r2SCAN+U gives triclinic SnV5(PO4)6 [P1, No. 1] a volume of 12 Å³ per atom.
r²SCAN gives tetragonal Sr2Pd4PtSb3 [P-4m2, No. 115] a volume of 22 Å³ per atom.
r2SCAN+rVV10 predicts that monoclinic C8H10N2O2 [P2_1, No. 4] has a volume of 9 Å³ per atom. When C8H10N2O2 (P21) is measured, the volume is 9.21 Å³/atom (100 K, diffraction).
r²SCAN predicts that rhombohedral Pt2Cu2Ge [R-3m, No. 166] has a volume of 14 Å³ per atom.
r²SCAN gives Sr12RhPd6 [R-3] a volume of 35 Å³ per atom.
r2SCAN+rVV10 gives monoclinic Na2Pb3PuSe6 [C2/m, No. 12] a volume of 27 Å³ per atom.
r²SCAN predicts that La12Co6Bi [Im-3] has a volume of 28 Å³ per atom.
r²SCAN predicts that ScPt2Sn [Cmcm] has a volume of 19 Å³ per atom. Experiment gives ScPt2Sn (Fm-3m) a volume of 17.28 Å³/atom (diffraction).
r²SCAN gives FrBi4F13 [I-4] a volume of 16 Å³ per atom.
r²SCAN predicts that Y6PdCu5 [Cmmm] has a volume of 21 Å³ per atom.
r²SCAN predicts that trigonal UCu2As2 [P-3m1, No. 164] has a volume of 19 Å³ per atom.
r²SCAN predicts that hexagonal Ca2IrIn3 [P6_3/mmc, No. 194] has a volume of 23 Å³ per atom.